Computed values

HSE predicts that substitutional Mn on the Si site (MnSi) in wurtzite-derived zinc silicon nitride (1 in 8) has a calculated widest gap near the Fermi level of 1.822 eV, a calculated gap between filled and empty levels of 1.822 eV, a net spin moment of the cell of 3 μB and a largest spin moment on one atom of 2.677 μB.
Measurements on YScO3 (amorphous) find a band gap of 6.0 eV (film). HSE predicts that substitutional La on the Sc site (LaSc) in perovskite yttrium scandate (1 in 8) has a calculated widest gap near the Fermi level of 5.887 eV and a calculated gap between filled and empty levels of 5.887 eV.
GGA-PBEsol gives a neutral In vacancy in InGaF6 (P-31c) (48-atom cell) a calculated widest gap near the Fermi level of 3.235 eV and a calculated gap between filled and empty levels of 0.926 eV.
HSE gives SrCaCu2As2 (P-3m1) a calculated widest gap near the Fermi level of 0.537 eV and a calculated gap between filled and empty levels of 0.537 eV.
HSE predicts that PbCd5S6 (Pm) has a calculated widest gap near the Fermi level of 2.142 eV and a calculated gap between filled and empty levels of 2.142 eV.
As measured, undoped ScVO4 (I41/amd) has an optical gap of 3.49 eV (77 K, lowest band of the luminescence excitation spectrum). HSE predicts that substitutional Lu on the vanadium site (Lu_V) in scheelite-type scandium vanadate (1 in 8) has a calculated widest gap near the Fermi level of 2.624 eV, a calculated gap between filled and empty levels of 0.000 eV, a net spin moment of the cell of 2 μB and a largest spin moment on one atom of 0.324 μB.
HSE predicts that Sc4In3N7 (R3) has a calculated widest gap near the Fermi level of 3.012 eV and a calculated gap between filled and empty levels of 3.012 eV.
HSE predicts that substitutional Sb on the Ge site (SbGe) in Zr2TiGeO8 (I-4) (1 in 4) has a calculated widest gap near the Fermi level of 3.145 eV, a calculated gap between filled and empty levels of 1.137 eV, a net spin moment of the cell of 1 μB and a largest spin moment on one atom of 0.180 μB.